Simulation summary

CuHg2GaS4 (space group I-42m) / r2SCAN meta-GGA (remark: the crystal is unstable) / energy to release solid elemental sulfur 0.35 eV per S atom
Sc2OSe2 (space group Pnma, orthorhombic) / r2SCAN meta-GGA / total magnetic moment per atom 0.00 Bohr magnetons per atom
Sc2Au2Sn(201) surface (space group P4/mbm, tetragonal) / r2SCAN meta-GGA / surface energy γ 1.11 J/m²
CsBaI3 (space group Pnma, orthorhombic) / r2SCAN meta-GGA / ΔHf -1.98 eV per atom
Ca2Mn3O8 (space group C2/m, monoclinic) / r2SCAN+U (remark: the magnetic order is undecided) / maximum on-site magnetic moment 2.64 Bohr magnetons / magnetic polarization J 0.70 T / energy gain of the FM state over the most stable alternative spin configuration 0.0 meV per magnetic atom [experiment: ordered moment 2.5 μB (for Mn, give or take 0.2, the larger of two Mn sites' moments, at 4 K, by neutron diffraction, on a powder)]
AlSiP3 (space group Pnma), (100) surface / r2SCAN meta-GGA / surface energy γ 0.92 J/m²
Ni21B6Sb2 (space group Fm-3m, cubic) / r2SCAN+DMFT at 600 K with a fixed double counting, paramagnetic / energy gap from paramagnetic DMFT 0.0 eV / m*/m_band (DMFT) 1.47 / linear specific-heat coefficient γ (DMFT, per f.u.) 70.6 mJ/(mol K²) / largest DMFT instantaneous local moment m_inst along the spin quantisation axis 1.01 Bohr magnetons / max. long-lived local moment mz (DMFT, PM phase) 0.29 Bohr magnetons
Fe2CoAl4 (space group I4/mmm) / r2SCAN meta-GGA / volumetric mass density 4.93 g/cm^3 / formation energy with respect to competing phases 123 meV atom⁻¹ / atomization energy per atom 4.27 eV per atom / density of states at the Fermi energy 0.47 per eV per atom
TaCo2B2 (space group I4/mmm) / r2SCAN meta-GGA / ΔHf -0.50 eV per atom
double perovskite barium indium tantalate / r2SCAN+rVV10 / V/N 14.2 Å³/atom
Co5GaS8(110) surface (space group F-43m, cubic) / r2SCAN meta-GGA / surface energy γ 0.97 J/m²
SrBi2W4O16 (space group C2/c, monoclinic) / r2SCAN+rVV10 (remark: with spin-orbit coupling) / formation energy with respect to competing phases 46 meV atom⁻¹
Zn3Al2S6 (space group R3, rhombohedral) / r2SCAN meta-GGA / V/N 20.7 Å³/atom
MgMnTe2 (space group P-4m2) / HSE06 hybrid DFT / computed energy gap 3.26 eV
MgGa(310) surface (space group I4_1/a, tetragonal) / r2SCAN meta-GGA / workfunction 3.75 eV
Ca2MnPt2 (space group Immm, orthorhombic) / PBEsol+DMFT at 600 K with a fixed double counting / magnetic-ion character at the poorer band edge in DMFT, set to 0 if gapless or if a wide band determines the gap 0.00 % / site-averaged persistent magnetic moment μ_Mn in DMFT 3.86 Bohr magnetons